red HgI2: theory against experiment

### Band gap
| source | value | notes |
|---|---|---|
| PBEsol0 | 2.57 eV | calculated |
| r2SCAN+rVV10 | 1.46 eV | calculated |
| HSE06@PBE | 1.94 eV | calculated |
| PBEsol+D3(BJ) | 0.99 eV | calculated |
| r2SCAN+D3(BJ) | 1.49 eV | calculated |
| GLLB-SC | 2.10 eV | calculated |
| DFT (LDA) | 0.97 eV | calculated |
| r2SCAN+D4 | 1.49 eV | calculated |
| DFT-HSE06 | 2.05 eV | calculated |
| GW (G0W0@PBE) | 1.88 eV | calculated |
| DD-RSH-CAM with spin-orbit coupling | 2.36 eV | calculated |
| PBE+D3(BJ) | 1.06 eV | calculated |
| vdW-DF3-opt2 | 0.91 eV | calculated |
| LDA (VWN) | 0.87 eV | calculated |
| expt. | 2.13 eV | - |
| expt. | 2.2 eV | red, approximate value |

### Lattice constant a
| source | value | notes |
|---|---|---|
| rev-vdW-DF2 | 4.432 Å | calculated |
| r2SCAN+D3(BJ) | 4.421 Å | calculated |
| PBE+D3(BJ) | 4.411 Å | calculated |
| expt. | 4.36 Å | red, HgI2 type (C13) |
| expt. | 4.357 Å | red, tetragonal (C13) |
| expt. | 4.361 Å | α (red, tetragonal) |
| expt. | 4.37 Å | C13 type |